Y2Sc2AlN5 (#160) by SevenNet-l3i5 (machine-learned potential) -> formation enthalpy -1.60 eV per atom
alpha-NaOH (Cmcm), -0.5% uniaxial strain along [100] by HSEsol -> calculated direct band gap 4.422 eV
TiVC2 (R-3m) by GGA-PBEsol -> atomic volume 9.3 Å³ per atom
Na2HfWO6 (C2) by PET-OMat-S (machine-learned potential) -> compression modulus 67 GPa
ZrAgGe (I4/mmm), +1% uniaxial strain along [110] by GGA-PBEsol -> atomic volume 18.0 Å³ per atom
ordered Sr0.5Ca0.5TiO3 (#160) by MACE-MPA-0 (machine-learned potential) -> formation enthalpy -3.27 eV per atom
Au6CdZrSe6 (#146), (0001)-plane biaxial strain: +1.5% by GLLB-SC -> calculated electronic band gap 1.23 eV
LaAuCdCu (#216) by GGA-PBE -> density of electronic states g(E) within roughly 0.2 eV on either side of the Fermi level 0.876 states/eV per atom, Fermi-surface average of v_F 4.583 10⁵ m/s
TiNbSi2 (#166) by GGA-PBEsol -> atomic volume 16.2 Å³ per atom
AlSb, (001)-plane biaxial strain: +1.6% by PBEsol+D3(BJ)-ATM -> atomic volume 28.8 Å³ per atom; vs experimental value: unstrained AlSb (F-43m): volume 28.86 Å³/atom (diffraction)
ordered Cs0.5Rb0.5Br (#164) by B3PW91 -> calculated electronic band gap 6.07 eV
Ag6CS (#187) by GGA-PBEsol -> atomic volume 16.3 Å³ per atom